First-principles data

With GLLB-SC, we obtain for tetragonal Rb₂HgO₂ in I4/mmm (with the lattice vectors of Cs₂HgO₂) a computed smallest direct gap of 4.696 eV.

Calculations on cubic TaAu₃ in Fm3̄m with GGA-PBE (remark: doubtful: it includes the strain energy of another functional's geometry) yield an energy of mixing from Ta and Au in the Im-3m structure of 3.288 meV/atom.

Calculations on GaInN2 in R-3m with GGA-PBEsol yield a bulk modulus of 199 GPa.

With GGA-PBEsol, we obtain for antifluorite Li2S in Fm-3m (remark: without LO-TO splitting) a highest zone-center phonon frequency of 385 cm-1. As measured, it has a highest zone-centre phonon of 373 cm⁻¹ (powder, Raman spectroscopy).

Calculations on cubic VZn₃ in Pm3̄m with DFT-LDA yield a lowest optical phonon at the zone centre (negative if imaginary) of 162.9 cm⁻¹.

Calculations on wurtzite boron monophosphide with GGA-PBEsol yield a volume of 11.5 Å³/atom. Measurements on BP (F-43m) find a volume of 11.68 Å³/atom (diffraction).

Calculations on 2H-SiC in P63mc (+3% biaxial strain in the (0001) plane) with GGA-PBEsol yield a computed smallest direct gap of 3.462 eV. Experiment gives unstrained SiC (3C, F-43m) a smallest direct gap of 6.0 eV (298 K).

Calculations on tetragonal TiNbC₂ in P4/mmm with GGA-PBEsol yield a bulk modulus of 296 GPa.

With PBEsol+D3, we obtain for GaAlN2 in P3m1 (-1% biaxial strain in the (11-20) plane) a hole mass (harmonic mean over directions) of 0.719 m_e.

With r²SCAN, we obtain for hexagonal MoAl₂ in P6/mmm a density of 5.542 g/cm³, a mean distance to the nearest neighbour of 2.587 Å, a lattice constant a of 4.387 Å, a lattice constant c of 2.696 Å and a mean distance from the Al site to its 3 nearest neighbours of 2.533 Å.

Calculations on L12 ScAl3 in Pm-3m with GGA-PBEsol yield a lattice constant a of 4.072 Å, a density of 3.097 g/cm³, a mean distance to the nearest neighbour of 2.879 Å, a shortest distance from Al to its first shell of neighbours of 2.879 Å and a longest distance from Al to its first shell of neighbours of 2.879 Å. As measured, it has a = 4.106 Å (L12) and a density of 3.032 g/cm³ (X-ray density).

Calculations on YGaN2 in P3m1 (-2% biaxial strain in the (0001) plane) with HSE06@PBE yield a computed band gap of 2.11 eV.

With GGA-PBEsol, we obtain for hexagonal Nb₂RuC in P6₃/mmc an elastic constant C33 of 467.9 GPa, an elastic constant C44 of 60.52 GPa, a Poisson's ratio (Hill average) of 0.349, a longitudinal speed of sound in a polycrystal of 6.374 km/s, a transverse speed of sound in a polycrystal of 3.066 km/s and an elastic Debye temperature of 430.6 K.

Calculations on face-centered cubic aluminium (pressure: 6 GPa) with GGA-PBEsol yield a volume of 15.2 Å³/atom. Measurements on Al (Fm-3m) at ambient pressure find a volume of 16.60 Å³/atom (diffraction).

Calculations on B2 TiRu in Pm-3m with SevenNet-0 (machine-learned potential) yield a volume of 14.7 Å³/atom. As measured, it has a volume of 14.42 Å³/atom (diffraction).

With r²SCAN, we obtain for tetragonal TiAlRu₂ in P4/mmm a density of states within about 0.2 eV of the Fermi level of 0.587 states/eV per atom, a mean Fermi velocity of 4.014 10⁵ m/s, a Drude plasma energy (mean over directions) of 5.123 eV, a Drude plasma energy (in the basal plane) of 5.397 eV, a Drude plasma energy (along c) of 4.528 eV and a resistivity times mean free path, ρλ (mean over directions) of 10.39 10⁻¹⁶ Ω m².

Calculations on wurtzite magnesium monoxide in P6₃mc with GGA-PBEsol yield a bulk modulus of 114 GPa. When MgO (periclase, Fm-3m) is measured, the bulk modulus is 162.8 GPa (298 K, adiabatic, Voigt-Reuss-Hill average).

Calculations on trigonal B₂NP in P3m1 (uniaxial strain ε = +2.4% along [11̄00]) with GGA-PBEsol yield a shear modulus (Hill average) of 176.7 GPa, a Young's modulus (Hill average) of 412.5 GPa, an energy relative to the unstrained cell of 6.160 meV/atom, a uniaxial stress, positive in tension of 8.980 GPa, a Poisson's ratio (Hill average) of 0.167 and a longitudinal speed of sound in a polycrystal of 11.89 km/s.

With DFT-LDA, we obtain for chalcopyrite lithium gallium ditelluride a volume of 28.2 Å³/atom.

With GGA-PBEsol, we obtain for Ti2CIn in P63/mmc a density of 6.298 g/cm³, a mean distance to the nearest neighbour of 2.330 Å, a lattice constant a of 3.108 Å, a lattice constant c of 14.03 Å and a mean distance from the In site to its 12 nearest neighbours of 3.054 Å. When it is measured, the density is 6.19 g/cm³ (X-ray diffraction) and a = 3.13, c = 14.06 Å (MAX phase).

With GGA-PBEsol, we obtain for rhombohedral WMoN in R3m a formation energy of -0.30 eV/atom.

Calculations on trigonal ordered In₀.₅Sc₀.₅N in P3m1 with PET-OMAD-S (machine-learned potential) yield a volume of 14.8 Å³/atom.

Calculations on T2-MgAl2C2 in P-3m1 (+0.8% biaxial strain in the (11-20) plane) with HSE yield a computed smallest direct gap of 3.944 eV.

With DFT-LDA, we obtain for cubic ordered Sr₀.₂₅Ca₀.₇₅F₂ in Pm3̄m an energy of mixing from CaF2 and SrF2 in the Fm-3m structure of 12.86 meV/atom.